orthorhombic Ni2Pt5Rh (space group Pbam, orthorhombic) / r2SCAN + SOC / m_orb(Ni) for M ∥ a: 0.013 Bohr magnetons / m_orb(Rh) for M ∥ a: 0.019 Bohr magnetons / Ni orbital moment for magnetization along the b axis: 0.019 Bohr magnetons / Rh orbital moment for magnetization along the b axis: 0.042 Bohr magnetons
CdSnP2(101)/CdSiAs2(101) interface / r2SCAN+rVV10 / interface dipole Δ: -0.28 eV
PuPtHg (space group Cmcm) / r2SCAN / zz component of the Pt electric-field-gradient tensor in its principal axis system: 32.0 ×10²¹ V/m² / η of the EFG at Pt: 0.95 / zz component of the Hg electric-field-gradient tensor in its principal axis system: -24.7 ×10²¹ V/m² / η of the EFG at Hg: 0.17 / absolute value of the nuclear quadrupole coupling constant of mercury: 231 MHz / highest ν_NQR(Hg): 116 MHz
α-bismuth tetratitanate, Ti on the Bi site (TiBi), in the growth that favours it most / r2SCAN with HSE06 band edges (remark: further charges may be stable) / formation energy ΔE_f with the Fermi level at the center of the bandgap: 1.27 eV
single-layer arsenene/Rh(110) interface / r2SCAN+rVV10 (remark: the sheet didn't stay whole) / change in vacuum level upon adsorption of the 2D material: -0.101 eV
tetragonal BaCMn (space group P4/nmm, tetragonal) / r2SCAN+rVV10 / average QTAIM atomic volume of Ba: 36.0 Å^3 / average QTAIM atomic volume of Mn: 9.9 Å^3 / average QTAIM atomic volume of C: 15.3 Å^3
orthorhombic HgO6Pd3 (space group Cmmm, orthorhombic) / r2SCAN / zz component of the Hg electric-field-gradient tensor in its principal axis system: -21.8 ×10²¹ V/m² / η of the EFG at Hg: 0.43 / absolute value of the nuclear quadrupole coupling constant of mercury: 204 MHz / highest ν_NQR(Hg): 105 MHz
grossular (Al2Ca3O12Si3), at 600 K / r2SCAN / frequency below which phonons contribute 50% of κ_L in 100 nm grains: 104 cm-1 / frequency below which phonons contribute 90% of κ_L in 100 nm grains: 288 cm-1
zirconium nickel tin half-Heusler, on the r2SCAN structure / G0W0 from r2SCAN, plus r2SCAN's shift by spin-orbit coupling / calculated smallest direct band-gap energy E_g,dir: 1.17 eV; vs measured: smallest direct gap = 1.0 eV (half-Heusler, single crystal, optical reflectivity with Kramers-Kronig analysis)
tetragonal B2CoIrSc (space group I-4m2, tetragonal) / r2SCAN / zz component of the Ir electric-field-gradient tensor in its principal axis system: 21.5 ×10²¹ V/m² / η of the EFG at Ir: 0.00 / absolute value of the nuclear quadrupole coupling constant of iridium: 425 MHz / highest ν_NQR(Ir): 212 MHz
TlGe3TaO9 (space group P-6c2), at 300 K / r2SCAN / C_v-weighted anharmonic phonon linewidth as % of frequency: 4.8
orthorhombic Au2PdZn8 (space group Imm2, orthorhombic) / r2SCAN / zz component of the Au electric-field-gradient tensor in its principal axis system: 11.9 ×10²¹ V/m² / η of the EFG at Au: 0.98
FeRu3Ir4 (space group C2/m) / r2SCAN + SOC / μ_orb of Fe (spins ∥ [0.09 0 1]): 0.105 Bohr magnetons
tetragonal Ir2WZn (space group P4/mmm, tetragonal), 193Ir nuclear gamma resonance (NGR) spectrum / r2SCAN / Ir Mössbauer ΔE_Q: 2.33 mm/s / zz component of the Ir electric-field-gradient tensor in its principal axis system: 15.1 ×10²¹ V/m² / η of the EFG at Ir: 0.00
NaHgAlCl4 (space group P21/m) / r2SCAN+rVV10 / absolute value of the nuclear quadrupole coupling constant of mercury: 19.9 MHz / highest ν_NQR(Hg): 10.3 MHz
cubic AlAu6Ba12 (space group Im-3, cubic) / r2SCAN / net magnetic moment μ: 0.02 μB/atom